1. Ga2AlP3 [I-4m2]: PBEsol softest optical mode frequency at q = 0 (negative if unstable) 96.63 cm-1
2. Mo2SeS3, ultrathin sheet, +2.4% uniaxial strain along a shortest lattice vector: GLLB-SC (remark: doubtful) direction-averaged hole mass mh (harmonic mean) 0.567 m0
3. Pd3Cu [#65], -1.6% biaxial strain in the (001) plane: PBEsol lattice parameter a 5.281 Å, lattice constant b 7.542 Å, c-axis length 2.753 Å, D_calc 11.59 g cm⁻³, average distance from each atom to its closest neighbor 2.641 Å, shortest Cu nearest-neighbour distance 2.641 Å
4. ScAlO3 [R3c], -3.6% uniaxial strain along [0001]: HSE06 calculated lowest direct band-gap energy E_dir 6.635 eV
5. Pb3SSeTe [#156]: r²SCAN+rVV10 K0 52 GPa
6. K2Hg2BiSb [#187], at 3 GPa: PBE+D3 (remark: doubtful: it relaxed to a cell whose proportions differ from the given one's by over 8%) volume 28.5 Å^3/atom
7. MgZnO2 [#156], +3% biaxial strain in the (0001) plane: LDA E_strain 11.16 meV/atom, direction-averaged in-plane stress σip (positive for tension) 4.553 GPa
8. HfPtSi4 [#38]: PBEsol D(E) averaged from about 0.2 eV below to about 0.2 eV above EF 0.476 states/eV per atom
9. TiFe3O6 [#146]: PBE volume 10.4 Å^3/atom
10. AgAu3O2 [#166], +0.75% biaxial strain in the (0001) plane: PBEsol (remark: without LO-TO splitting) top zone-centre optical mode 560 cm-1
11. Bi2MoN2O2 [P-6m2], at 2.5 GPa: LAK D(E) averaged from about 0.2 eV below to about 0.2 eV above EF 0.398 states/eV per atom
12. perovskite caesium cadmium fluoride, +3% biaxial strain in the (111) plane, other dimensions held: LDA E_strain 14.84 meV/atom, direction-averaged in-plane stress σip (positive for tension) 4.370 GPa
13. GeSi5N8 [#82], +4.5% biaxial strain in the (100) plane: r²SCAN+D3(BJ)-ATM me* 0.56 m0
14. Li2TiWO6 [#146]: PBEsol lattice parameter a 5.069 Å, c-axis length 14.09 Å, D_calc 5.427 g cm⁻³, average distance from each atom to its closest neighbor 1.895 Å, shortest Li nearest-neighbour distance 2.084 Å, longest Li–neighbour distance in the first coordination sphere 2.252 Å
15. CdSnO2 [#99]: PBE (remark: doubtful: it includes the strain energy of another functional's geometry) E_form -0.96 eV per atom
16. antiperovskite Lu3InN: PBE volume 20.7 Å^3/atom; vs experimental value: volume 20.39 Å³/atom (diffraction)
17. Zn3S2Se [#146]: PBEsol direction-averaged hole mass mh (harmonic mean) 0.363 m0
18. PtPdSi2 [#31]: PBEsol longest Pd–neighbour distance in the first coordination sphere 2.893 Å
19. TiMo3N4 [#10]: r2SCAN shortest N nearest-neighbour distance 2.135 Å, longest N–neighbour distance in the first coordination sphere 2.196 Å
20. K2PdC2 [P-3m1], +1.2% uniaxial strain along [0001]: PET-MAD-S 1.6 (machine-learned potential) softest optical mode frequency at q = 0 (negative if unstable) 63.97 cm-1
21. Ce2CoAgIn [#26], +2% biaxial strain in the (100) plane: MACE-MPA-0 (machine-learned potential) volume 23.3 Å^3/atom
22. cuprite red copper oxide: PBEsol Poisson's ratio (Voigt–Reuss–Hill average) 0.478, isotropic aggregate VP 4.683 km s⁻¹; vs experimental value: Poisson's ratio 0.453 (Cu2O type, 293 K, Hill average from single-crystal elastic constants, ultrasonic pulse), longitudinal speed of sound 4.5 km/s (single crystal)
23. FeGaO2Br2, sheet: PBEsol E_form -1.21 eV per atom
24. anhydrous lithium hydroxide (LiOH) [#129], +2% biaxial strain in the (001) plane: r²SCAN+D3(BJ) lattice parameter a 3.545 Å, D_calc 1.598 g cm⁻³, average distance from each atom to its closest neighbor 1.292 Å, shortest Li nearest-neighbour distance 1.949 Å, longest Li–neighbour distance in the first coordination sphere 1.949 Å, strain perpendicular to the (001) plane -2.592 %; vs experimental value: unstrained LiOH (P4/nmm): density 1430 kg/m³; unstrained LiOH (tetragonal, P4/nmm): a = 3.56, c = 4.34 Å